We ran LDA on rutile TiO2 with 2 Y for Ti and 1 O vacancy in 8 formula units (lowest arrangement found, (110) film clamped to the lattice of SnO2, space group Imm2, the ideal rutile cell's axes a ≤ b) (remark: the same calculation in PBEsol on the r2SCAN+rVV10 structure missed its lab check; for one orientation of the dopants) and found that its optical permittivity along a is 5.52, its optical permittivity along b is 5.52 and its optical permittivity along c is 6.07.
We ran ωB97M-V/SMD//B3LYP-D4 on the third transition state in the aqueous cleavage of the Si-O bond of Si(OH)3-OSi(OH)3 (a cluster model of SiO2) by water (helped by H3PO4) (3 further explicit waters, etchant at 1 mol/L, associative path; at this point: Si-O breaks and 2 H transfers) and found that its Si-O Wiberg bond order (bond to the leaving group) is 0.29, its intrinsic atomic orbital charge on the central Si is 1.88 e and its intrinsic atomic orbital charge on the leaving O is -0.86 e.
When Co at the Σ7 (111) twist grain boundary in fcc Cu (substituted for Cu, areal solute concentration 2.58 atoms/nm²) is calculated with LDA + Landauer transport (remark: the same calculation in r2SCAN missed its lab check on pure metals' clean boundaries; the solute hardly binds there; the solute's site lies off the boundary plane; the solute changed the boundary's structure; the functionals differ widely on the added resistance; what a magnetic solute adds depends strongly on the functional; may not be converged), the specific resistance added to the clean boundary's is 0.221 fΩ m², the specific resistance is 0.324 fΩ m², the mean electron reflection probability is 26.6 % and the Landauer conductance per area is 0.8195 ×10¹⁵ S/m².
When an inhibitor layer of hexafluoroacetylacetone (enol) (bound by Hhfac → C5HO2F6* + ½ H2) on clean Mo(110) (A = 1.54 nm² per cell) is calculated with RPBE//r²SCAN+rVV10 (remark: r2SCAN+rVV10 missed its lab check on layers' densities and losses), the saturation coverage (until sites run out or further molecules gain over 2.0 eV less than the first) is 2.0 molecules per nm².
We ran ωB97X-D3(BJ) on gaseous WCl5(NCO) (name: pentachloro(isocyanato)tungsten) and found that its zero-point energy is 0.560 eV.
We ran r²SCAN-D4//ωB97X-D3(BJ) on the dissociative attachment process e + GeOI → I + GeO⁻ in the gas phase (remark: not checked against measurements) and found that its thermochemical threshold energy at 0 K is 0.26 eV.
We ran r²SCAN+rVV10 on a C atom (bonded to 3 H and C) of intact adsorbed butanal on surface-hydroxylated m-HfO₂(1̄11) (2.3 OH_t and 2.3 OH_br per nm²) (coverage 0.76 × 10¹⁴ cm⁻²) (remark: a bond of the surface opens) and found that its bond length C-H is 1.09 Å, its bond length C-C is 1.52 Å and its height above the adsorbate-free surface's top heavy atom is 3.3 Å.
We ran r²SCAN + T-matrix and Boltzmann transport on Ge_Si in 3C-silicon carbide in #216 (with 1 × 10²⁰ cm⁻³ of charge-neutral defects) (remark: this method missed its lab check; may not be converged in the phonon mesh) and found that its lattice thermal conductivity at 200 K is 394 W/(m K), its lattice thermal conductivity at 400 K is 202 W/(m K) and its lattice thermal conductivity at 600 K is 140 W/(m K).
We ran ωB97M-V/C-PCM//B3LYP-D4 on Si-Si bond oxidation in an aqueous medium with HO₂⁻ as the oxidant (silicon represented by a SiH(SiH₃)(OH)-SiH₃ cluster) (3 extra explicit H2O, [etchant] = 1 M, multistep oxidation pathway) (remark: this method missed its lab check) and found that its Gibbs energy barrier at 25 °C (largest rise from the reactants or any minimum reached first) is 26.9 kJ/mol and its log10 of the Eyring rate per bond in s⁻¹ (25 °C, 1 mol/L of etchant) is 8.1.
We ran transition-state theory on rev-vdW-DF2//r²SCAN+rVV10 on acetic acid adsorbed on amorphous Al2O3 with 7.2 OH per nm² (1.11 nm² cell, gas at 10 Pa) (remark: not checked against measurements; includes a surface proton's move; one patch of a glass that a learned potential made; the slab has a lower form) and found that its log10 of the equilibrium fractional coverage by the intact molecule, ignoring reactions (250 °C) is -1.7.
We ran r²SCAN + Boltzmann transport with a constant mean free path on monoclinic Li₄Ba₃Sn₈ in #12 (structure optimized with r2SCAN, axes chosen so that a > c > b) (remark: this method missed its lab check; so anisotropic that a polycrystal's value can lie far from the mean) and found that its apparent carrier density from the size of the mean Hall coefficient at 295 K is 0.165 ×10²² cm⁻³ and its Hall mobility at 295 K per nm of mean free path is 4.31 cm²/(V s).
When an In atom (with a share of the trapped electrons; neighbours O at 2.27, 2.28, 2.51 and 2.64 Å; nearest metal In at 2.96 Å; 1.62 Å from the defect) at an O vacancy (charge 0; the missing O was bonded to 2 In and 1 Zn; nearest metals In at 1.6 Å, In at 2.3 Å, Ga at 2.8 Å, Zn at 2.9 Å and Ga at 3.4 Å) in a-In–Ga–Zn–O with cation ratio In:Ga:Zn = 3:2:1 is calculated with r2SCAN (remark: not checked against measurements; a learned potential made the glass; with the core hole its sign may differ), the initial-state In 1s binding-energy shift (relative to its element's mean in the defect-free film) is 0.83 eV and the initial-state In 1s binding-energy shift (relative to the same atom without the defect) is 0.33 eV.
When a single gas-phase pair of neutral Ti and Sb atoms (lowest-lying state found, unrestricted orbitals) is calculated with scalar-relativistic r²SCAN, the expectation value of S² (0.25 Å apart) is 3.76, the expectation value of S² (0.3 Å apart) is 1.70, the expectation value of S² (0.35 Å apart) is 0.76, the expectation value of S² (0.4 Å apart) is 0.76, the expectation value of S² (0.45 Å apart) is 0.76 and the expectation value of S² (0.5 Å apart) is 0.76.
We ran HISS on the (V_O–Hᵢ) defect complex in monoclinic gallium(III) oxide (at the O site with 3 Ga neighbors (average distance 1.91 Å), spin moment 1 μB in the +2 charge state and 0 μB in the +1 charge state, with the +1 charge state in a metastable structure) (remark: one charge is never the lowest (negative U); the pair isn't bound at some charges; the host also self-traps holes; such values missed their lab check) and found that its emission width at 0 K (hole capture at charge +1) is 0.54 eV.
We ran ωB97M-V//ωB97X-D3(BJ) on the gas-phase dissociation InH(NH2)⁺ → In(NH2)⁺ + H (remark: not checked against measurements; a structure keeps a stray imaginary mode) and found that its dissociation energy at 0 K is 2.40 eV.
When polar orthorhombic (Pca21) Hf₀.₅Zr₀.₅O₂ with Ga on 3.12% of the cation sites and F on 1.56% of the anion sites (0 GPa, one Zr₁₆Hf₁₅GaO₆₃F quasirandom supercell, lowest of the unconstrained ferroelectric switching paths found, 32 formula units) is calculated with r²SCAN+rVV10 (remark: not checked against measurements; its saddle is one of uniform reversal), the switching barrier is 49.2 meV per formula unit.
We ran optB88-vdW//r²SCAN+rVV10 on the reaction O-H* + HfCl4 → O-HfCl3* + HCl at a full inhibitor layer of HCOOH (bound by HCOOH + OH* → CHO2* + H2O; 4.1 per nm²), less one molecule per cell, on amorphous SiO₂ with 4.1 OH per 100 Å² of surface (A = 1.45 nm² per cell) (remark: not checked against measurements; one patch of a glass that a learned potential made; the slab has a lower form) and found that its transition-state energy (relative to the separated reactants) is -0.50 eV, its activation barrier (from the adsorbed state) is 0.55 eV, its shift of the transition-state energy by the inhibitor (inhibited less uninhibited surface, each at its best site) is 0.19 eV, its reaction energy (from the separated reactants to the adsorbed products) is -0.81 eV and its reaction energy (from the separated reactants to the separated products) is -0.40 eV.
We ran LAK on r²SCAN geometries on an O atom (bonded to 1 In and 3 Zn at 1.93 to 2.13 Å) in amorphous In-Zn oxide (In:Zn = 1:1) (defect-free, quenched sample 2) (remark: such values missed their lab check; a learned potential made the glass) and found that its quadrupole coupling C_Q of ¹⁷O is -1.01 MHz.
We ran scalar-relativistic r²SCAN on a single gas-phase pair of neutral Cu and Ir atoms (most stable electronic state found) and found that its energy of the next electron configuration found above the lowest (1.2 Å apart) is 0.52 eV, its energy of the next electron configuration found above the lowest (1.3 Å apart) is 0.51 eV, its energy of the next electron configuration found above the lowest (1.4 Å apart) is 0.39 eV, its energy of the next electron configuration found above the lowest (1.5 Å apart) is 0.16 eV, its energy of the next electron configuration found above the lowest (1.6 Å apart) is 0.03 eV and its energy of the next electron configuration found above the lowest (1.8 Å apart) is 0.18 eV.
We ran r²SCAN+rVV10 on Zr single atom on pristine 1H-phase WS₂ monolayer, free-standing (adsorption site, 81-atom periodic sheet) and found that its highest filled level relative to the vacuum (on the atom's side) is -3.92 eV and its lowest empty level relative to the vacuum (on the atom's side) is -3.57 eV.
When one CO2 molecule in Si₃₀C₁₀O₅₅H₃₀ model of organosilicate glass (SiCOH) with a methyl-to-silicon ratio of 1:3 (at rest in the deepest energy well of a single cell, centered 2.32 Å from the closest atom of the undisturbed matrix, with a closest contact of 2.48 Å between O and H) is calculated with r²SCAN+rVV10 (remark: the glass is a bond-switching model), the harmonic wavenumber of the guest with the glass held still (7th highest mode) is 90 cm-1, the harmonic wavenumber of the guest with the glass held still (8th highest mode) is 80 cm-1 and the harmonic wavenumber of the guest with the glass held still (9th highest mode) is 60 cm-1.
We ran r²SCAN+rVV10//rev-vdW-DF2 on C₂H₆* on O-precovered Ru(0001), 11.8 O nm⁻² (in-plane cell area 1.02 nm²) (remark: the same calculation in rev-vdW-DF2 missed its lab check on clean surfaces) and found that its adsorption energy (negative if bound) is -0.29 eV and its change in adsorption energy from the clean surface (positive if weaker) is 0.09 eV.
We ran r²SCAN+rVV10 on the reaction Ru(chd)(CO)3 → C9H7O3Ru* + H* (by C-H scission; Ru(chd)(CO)3 = tricarbonyl(1,3-cyclohexadiene)ruthenium) on Cu₂O(100) surface bearing 5.6 bridging OH groups per nm², representing the native oxide of copper (A = 1.43 nm² per cell) and found that its Bader charge of the reacting Cu atom at the transition state is 0.62 e, its Bader charge of the reacting O atom at the transition state is -1.18 e, its Bader charge of the reacting C atom at the transition state is -0.36 e and its Bader charge of the reacting H atom at the transition state is 0.43 e.
When spinel CuIr₂S₄ (at the r2SCAN equilibrium geometry) is calculated with HSE06, the mean Fermi velocity is 2.94 ×10⁵ m/s.
When BaNiSn3 in I4mm (r2SCAN structure) is calculated with r²SCAN + Boltzmann transport with a constant mean free path (remark: this method missed its lab check; the bands' parts of the mean Hall coefficient nearly cancel, so unequal scattering could change even its sign), the apparent carrier density from the size of the mean Hall coefficient at 295 K is 3.28 ×10²² cm⁻³ and the Hall mobility at 295 K per nm of mean free path is 0.963 cm²/(V s).
When the Si(OH)₂ + F⁺ + 2e⁻ channel in the electron ionization of gas-phase SiF(OH)₂ is calculated with CCSD(T)//ωB97X-D3(BJ) (remark: not checked against measurements), the thermochemical threshold energy at 0 K is 21.87 eV.
We ran r2SCAN on tetragonal SrNi₄Sn₂ in #140 and found that its lattice constant a is 7.836 Å and its lattice constant c is 7.726 Å. Measurements on it find a = 7.892, c = 7.748 Å (cell quoted from ICSD entry 418131).
When tetragonal (P42/nmc) ZrO₂:Sc with Sc at a cation-site fraction of 6.25% and compensating V_O at an O-site fraction of 1.56% (epitaxially strained to the (001) plane of the polar phase at -1% biaxial strain, in its own lowest-energy orientation, single Zr₃₀Sc₂O₆₃ SQS) is calculated with HSE06 on r²SCAN+rVV10 geometries (remark: not checked against measurements), the highest filled level relative to the polar Pca21 film's (aligned at the anions) is -0.13 eV and the lowest empty level relative to the polar Pca21 film's (aligned at the anions) is 0.49 eV.
When the W-terminated WC-type WC(0001) / fcc Ir(111) junction (written bottom/top, 12:13 surface unit cells matched, mismatch strain up to 1.5%, each crystal twisted by 16° from the previous one (close-packed rows)) is calculated with PBEsol + Landauer transport (remark: the same calculation in r2SCAN missed its lab check on sharp joins of pure metals; an idealized interface), the specific resistance is 4.89 fΩ m², the mean electron reflection probability (incident from the lower WC) is 46.7 %, the mean electron reflection probability (incident from the upper Ir) is 92.4 % and the Landauer conductance per area is 0.1420 ×10¹⁵ S/m².
We ran r2SCAN on tetragonal (P42/nmc) HfO₂:La with La at a cation-site fraction of 6.25% and compensating V_O at an O-site fraction of 1.56% (epitaxially strained to the (111) plane of the polar phase at -1% biaxial strain, in its own lowest-energy orientation, single Hf₃₀La₂O₆₃ SQS) (remark: the same calculation in r2SCAN+rVV10 missed its lab check; the tetragonal cell is distorted, and is tetragonal only on average) and found that its mean static permittivity (at fixed strain) is 31.1, its static permittivity normal to the film (at fixed strain, with its fourfold axis at about 55° to the film's normal) is 34.1, its lowest principal static permittivity (at fixed strain) is 24.0, its middle principal static permittivity (at fixed strain) is 31.1 and its highest principal static permittivity (at fixed strain) is 38.3.
When a surface Al atom (bonded to 6 Ru and 2 Al, and to Hf of the adsorbate; 0.3 Å below the adsorbate-free surface's top heavy atom) beside intact adsorbed HfCl4 on bare, unpassivated (110) RuAl (coverage 1.00 × 10¹⁴ cm⁻²) is calculated with r²SCAN ΔSCF on r²SCAN+rVV10 geometries (remark: its lab check passed, but had no case like this; at best metastable, as a reacted form is lower), the core-level Al 2p3/2 binding-energy shift (relative to the substrate's own line) is -0.44 eV, the initial-state part of the Al 2p3/2 shift (relative to the substrate's own line) is -0.31 eV and the final-state (screening) part of the Al 2p3/2 shift (relative to the substrate's own line) is -0.13 eV.
When a surface O atom (bonded to 3 In; 0.8 Å below the surface's top heavy atom; one of 9 alike) of hydroxylated bixbyite In2O3(111), with 3.4 bridging OH per nm² is calculated with PBEsol ΔSCF on r²SCAN+rVV10 geometries, the core-level O 1s binding energy (from the vacuum level, calibrated to one measured line) is 533.86 eV and the core-level O 1s binding-energy shift (relative to the substrate's own line) is -0.19 eV.